Computed values

r2SCAN+U run on ZrMnSr2O6 [Fm-3m, #225] finished: net magnetic moment μ = 0.00 Bohr magnetons per atom
r2SCAN run on CoU [I213, #199] finished: crystallographic density Dx = 16.09 g cm⁻³, energy relative to competing phases = -66 meV per atom, cohesive energy (E_coh) = 5.22 eV atom⁻¹, Fermi-level density of states = 0.84 per eV per atom; vs measured: density = 15.37 g/cm³ (body-centered cubic)
r2SCAN run on AuCs2As [Cmcm, #63] finished: formation energy from the elements = -0.62 eV atom⁻¹
HSE06 run on rock-salt gallium nitride [Fm-3m, #225] finished: calculated direct band gap = 4.24 eV; vs measured: GaN (hexagonal, P63mc): band gap = 3.4 eV
HSE06 run on rubidium hexafluorotitanate (Rb2TiF6) [P63mc, #186] finished: calculated direct band gap = 7.26 eV
HSE06 run on Mg2TiO4 [P4122] finished: calculated direct band gap = 5.31 eV, crystallographic density Dx = 3.57 g cm⁻³, energy relative to competing phases = -5 meV per atom; vs measured: density = 3.52 g/cm³ (tetragonal)
r2SCAN+U run on MoCaO3 [P21/c, #14] finished: volume per atom = 12.0 Å³/atom; vs measured: MoCaO3 (Pnma): volume = 11.84 Å³/atom (diffraction)
r2SCAN run on Pb3Ta4O13 [R3m] finished: calculated direct band gap = 3.55 eV
r2SCAN run on LuNi2 [Imma] finished: bulk elastic modulus = 104 GPa
r2SCAN+U run on CoF4 [P21/c] (remark: the magnetic order is undecided) finished: site magnetic moment (max.) = 2.29 μ_B, saturation magnetisation μ_0M_s = 0.00 T, energetic preference for ferromagnetism over the lowest-lying alternative ordering = -0.3 meV per magnetic atom
HSEsol run on alpha-mercury sulfide finished: net magnetic moment μ = 0.00 Bohr magnetons per atom
r2SCANh run on CuB2PS2 [I-4m2, #119] finished: calculated energy gap = 1.12 eV
PBE+U run on LiNiVF7 [C2] (remark: the magnetic order is undecided) finished: site magnetic moment (max.) = 1.76 μ_B, saturation magnetisation μ_0M_s = 0.10 T, energetic preference for ferromagnetism over the lowest-lying alternative ordering = -1 meV per magnetic atom
r2SCAN run on Na2ZrBr6 [P-31m] finished: net magnetic moment μ = 0.00 Bohr magnetons per atom
r2SCAN run on NbTiSi [I4/mmm, #139] finished: formation energy from the elements = -0.66 eV atom⁻¹
r2SCAN run on dipotassium ditelluride (KTe) [P63/mmc, #194] finished: crystallographic density Dx = 3.29 g cm⁻³, energy relative to competing phases = -13 meV per atom, cohesive energy (E_coh) = 2.58 eV atom⁻¹